Computed values

At the r²SCAN+rVV10 level, Sr2PbCl6 (P42/mnm) shows an atomic volume of 33.0 A^3/atom.
At the r²SCAN level, CrHf2V3 (R-3m, no. 166) shows an atomic volume of 16.4 A^3/atom.
According to r²SCAN, ordered Ba1.5Sr0.5MgTeO6 (R3m, no. 160) has an atomic volume of 13.2 A^3/atom.
According to r²SCAN+rVV10, Cl6InScSr (P-31c, no. 163) has an atomic volume of 30.4 A^3/atom.
At the r²SCAN level, CuFe4Ti5 (P4/mmm, no. 123) shows an atomic volume of 13.3 A^3/atom.
At the r²SCAN level, AlAuPd4 (C2/m, no. 12) shows an atomic volume of 15.1 A^3/atom.
At the r²SCAN level, Ca5F22Zr3 (P2_12_12, no. 18) shows an atomic volume of 12.2 A^3/atom. Measurements on it find a volume of 12.21 Å³/atom (296 K, diffraction).
At the r²SCAN level, Li2BeTiO4 (I-4) shows an atomic volume of 9.7 A^3/atom.
At the r²SCAN level, AcBaF8K2 (I-4m2, no. 119) shows an atomic volume of 19.1 A^3/atom.
At the r²SCAN+rVV10 level, C7H3ClN4 (P2_1/c, no. 14) shows an atomic volume of 12.0 A^3/atom.
According to r²SCAN+U, BaNiO8P2 (C2/m, no. 12) has an atomic volume of 12.7 A^3/atom.
At the r²SCAN level, CeRhSi (Pnma) shows an atomic volume of 18.5 A^3/atom.
At the r²SCAN+rVV10 level, Ba4AgTlI2 (P2/m) shows an atomic volume of 43.6 A^3/atom.
At the r²SCAN level, AgGa2Y2 (C2/m, no. 12) shows an atomic volume of 22.2 A^3/atom.
According to r²SCAN+rVV10, C12H18N4Se2 (C2/c) has an atomic volume of 9.3 A^3/atom.
According to r²SCAN+rVV10, AuEuTe3Y (Cmcm, no. 63) has an atomic volume of 29.4 A^3/atom.
At the r²SCAN level, Na2O6PtRh2 (C2/m, no. 12) shows an atomic volume of 11.9 A^3/atom.
According to r²SCAN+rVV10, Br6Cs2GeMg (Fm-3m, no. 225) has an atomic volume of 32.1 A^3/atom.
According to r²SCAN+U+rVV10, Br16Ge5Mn3 (Cm, no. 8) has an atomic volume of 29.1 A^3/atom.
At the r²SCAN+rVV10 level, F2O6P2U (P-3m1, no. 164) shows an atomic volume of 13.7 A^3/atom.
According to r²SCAN, Y4Zn5Zr (P4/mmm, no. 123) has an atomic volume of 21.7 A^3/atom.
According to r²SCAN, PtRh2Ru (R-3m, no. 166) has an atomic volume of 14.1 A^3/atom.
At the r²SCAN level, Pd2SnY5 (I4/mcm, no. 140) shows an atomic volume of 25.9 A^3/atom.
At the r²SCAN level, AsCrFeMn (F-43m, no. 216) shows an atomic volume of 12.7 A^3/atom.
According to r²SCAN, Ni5Zn2GaB2 (P4/mbm) has an atomic volume of 10.4 A^3/atom.
According to r²SCAN, Ni3SiW2 Laves phase has an atomic volume of 12.0 A^3/atom.
At the r²SCAN level, B2GaHf2Ru5 (P4/mbm, no. 127) shows an atomic volume of 13.2 A^3/atom.
At the r²SCAN level, Rh3SbZn2 (P-3m1, no. 164) shows an atomic volume of 14.5 A^3/atom.
At the r²SCAN level, BaCa3Rh (Pmma, no. 51) shows an atomic volume of 38.4 A^3/atom.
At the r²SCAN level, Co4Ge6La11 (C2/m, no. 12) shows an atomic volume of 26.6 A^3/atom.
At the r²SCAN level, Ti2SnN (P63/mmc) shows an atomic volume of 14.5 A^3/atom.
At the r²SCAN level, La3YS4 (Cmmm) shows an atomic volume of 24.4 A^3/atom.